Calculated properties

compound & symmetry & case & theory & remark & result & measured \\
\hline
TlCsHBr & P4mm, tetragonal & - & DFT-PBE & - & volumetric mass density 4.458 g/cc; nearest-neighbor distance averaged over all atoms 2.780 Å; lattice parameter along the a axis 4.735 Å; lattice parameter c 6.948 Å; average distance from the H site to its first coordination shell 2.173 Å & - \\
β-PtO2 & Pnnm & -1.2% biaxial strain in the (001) plane & DFT-PBE & - & computed energy gap 0.50 eV & PtO2 (P-3m1): band gap 1.8 eV (nanostructure, quoted from Jin et al.) \\
hafnium zirconium rhenium silicide HfZrRe$_2$Si$_2$ & Amm2, orthorhombic & -0.75% uniaxial strain along [100] & DFT-PBE & - & d$_{max}$ from Zr to its first coordination shell 3.003 Å; mean transverse normal strain 0.203 % & - \\
lithium vanadium fluoride LiVF$_4$ & I4$_1$md, tetragonal & +3.6% biaxial strain in the (100) plane, other dimensions held & DFT-PBE & - & magnetic moment 0.33 Bohr magnetons per atom & - \\
AlB2N3 & R32 & at 0.5 GPa & rVV10 & - & lattice parameter along the a axis 4.712 Å; lattice parameter c 19.28 Å; volumetric mass density 2.435 g/cc; nearest-neighbor distance averaged over all atoms 1.535 Å; shortest N–neighbor distance in the first coordination shell 1.395 Å; d$_{max}$ from N to its first coordination shell 1.572 Å & - \\
InGaAlP3 & P3m1 & -0.75% uniaxial strain along [1-100] & PET-OMAD-S (machine-learned potential) & - & average volume per atom 21.9 Å3/atom & - \\
TaWMoS6 & - & sheet & DFT-PBEsol & - & WF 5.77 eV & - \\
MgCs$_4$As$_2$Cl$_{12}$ & R$\bar{3}$m, rhombohedral & +1% biaxial strain in the (10-10) plane, other dimensions held & HSE06@PBE & - & computed min. direct gap 4.194 eV & - \\
calcium lead telluride CaPbTe$_2$ & P4/mmm, tetragonal & +2.4% biaxial strain in the (001) plane & DFT-PBE & - & average volume per atom 35.7 Å3/atom & - \\
InVCSn & P3m1 & - & DFT-PBE & - & average volume per atom 20.0 Å3/atom & - \\
Cs2RbGe3I9 & P-3m1 & - & DFT-PBE & - & hole effective mass m$_h$* harmonically averaged over directions 0.065 mₑ; isotropic shear modulus μ (Hill approximation) 10.37 GPa; Hill Young's modulus E$_H$ 26.11 GPa; elastic constant C$_{11}$ 31.23 GPa; elastic constant C$_{12}$ 10.19 GPa & - \\
FeCo2WO6 & P1 & - & PBE+U & - & magnetic moment 1.00 Bohr magnetons per atom & - \\
BaTeF$_6$ & Fdd2, orthorhombic & +2% uniaxial strain along [010], other dimensions held & DFT-PBEsol & - & E$_{strained}$ − E$_{unstrained}$ 0.606 meV atom⁻¹; uniaxial stress σ (positive in tension) 1.247 GPa & - \\
hafnium titanium iridium silicide HfTi$_2$IrSi$_4$ & Pm, monoclinic & -1.5% biaxial strain in the (001) plane & DFT-PBE & - & computed energy gap 0.00 eV & - \\
titanium chromium nitride TiCrN$_2$ & Pmm2, orthorhombic & on the lattice of TiWN2 & DFT-PBEsol & - & nearest-neighbor distance averaged over all atoms 2.126 Å; mean distance between the chromium site and the 6 closest atoms 2.129 Å & - \\
BiAs & R3m & - & MACE-MPA-0 (machine-learned potential) & doubtful: it relaxed to a cell whose proportions differ from the given one's by over 8% & average volume per atom 29.2 Å3/atom & - \\